DFT results

wurtzite AlN in P6₃mc by AM05 -> volume 10.5 Å^3/atom; vs experimental value: volume 10.43 Å³/atom (diffraction)
L12 ScGa3 in Pm-3m by vdW-DF-cx -> volume 17.1 Å^3/atom; vs experimental value: volume 17.17 Å³/atom (diffraction)
Sn2GeSiO8 in Cmm2 by PET-OMat-S (machine-learned potential) -> volume 10.7 Å^3/atom
MoTiHf₂O₈ in Cm by PW91 -> volume 13.8 Å^3/atom
GaIn₅As₆ in P31m by GGA-PBEsol -> volume 27.2 Å^3/atom
In2GaAlSb4 in P3m1 by GGA-PBE -> volume 33.2 Å^3/atom
GaTiLa₂O₆ in P4/mmm, pressure: 5 GPa by CHGNet 0.3.0 (machine-learned potential) -> volume 11.9 Å^3/atom
Ta₂HfCN₂ in P3m1 by AM05 -> volume 10.9 Å^3/atom
PdSb2 in C2/c by optB88-vdW -> volume 27.0 Å^3/atom; vs experimental value: PdSb2 (Pa-3): volume 22.45 Å³/atom (diffraction)
Mn₂Sc₂N₃Cl₃ in P6̄m2 by PET-OMat-S (machine-learned potential) -> volume 16.3 Å^3/atom
Si3N4 in P63/m, at 20 GPa, started as P63 by GFN1-xTB (tight binding) -> volume 10.4 Å^3/atom; vs experimental value: Si3N4 (P63/m) at ambient pressure: volume 10.39 Å³/atom (150 K, diffraction)
GeSi2 in P3m1 by GGA-PBEsol -> volume 20.8 Å^3/atom
Hf₂WSiO₈ in P3m1, pressure: 4 GPa by GGA-PBEsol -> volume 24.5 Å^3/atom
Pt4GeSi3 in Pmc21, +2% uniaxial strain along [010] by PET-OMAD-S (machine-learned potential) -> volume 15.3 Å^3/atom
SnSi₃ in P3m1 by GFN1-xTB (tight binding) -> volume 24.1 Å^3/atom
cubic InN, +3% strain applied along the [110] axis by GGA-PBEsol -> volume 15.7 Å^3/atom; vs experimental value: unstrained InN (P63mc): volume 15.39 Å³/atom (diffraction)
LaAg2 in Imma, +3% biaxial strain in the (010) plane by GGA-PBEsol -> volume 23.7 Å^3/atom
Zn2STe in P-4m2, -0.75% biaxial strain in the (110) plane by Stillinger-Weber (force field) -> volume 24.1 Å^3/atom
Zn₂HgCd₃Te₆ in P3m1, pressure: 4.5 GPa by PET-MAD-S 1.6 (machine-learned potential) -> volume 30.1 Å^3/atom
SrCa₃ in P6₃/mmc by GGA-PBEsol -> volume 43.5 Å^3/atom
ZrSi5N8 in I-4 by PET-OMat-S (machine-learned potential) -> volume 10.7 Å^3/atom
Ge₃S₂Se in P3̄m1 by GGA-PBEsol -> volume 19.8 Å^3/atom
Mn₃CrLiO₈ in P1̄ by GGA-PBEsol -> volume 10.6 Å^3/atom
wurtzite CdS in P63mc by r2SCAN+SOC -> volume 25.4 Å^3/atom; vs experimental value: volume 25.12 Å³/atom (diffraction)